Calculated properties

| compound | space group | method | result | experiment |
|---|---|---|---|---|
| cubic BaSnO3 | Pm-3m | r²SCAN+rVV10 | V/N 14.0 Å3/atom | volume = 13.87 Å³/atom (diffraction) |
| orthorhombic TiSe5 | No. 63 | r²SCAN | heat of formation -0.64 eV/atom | - |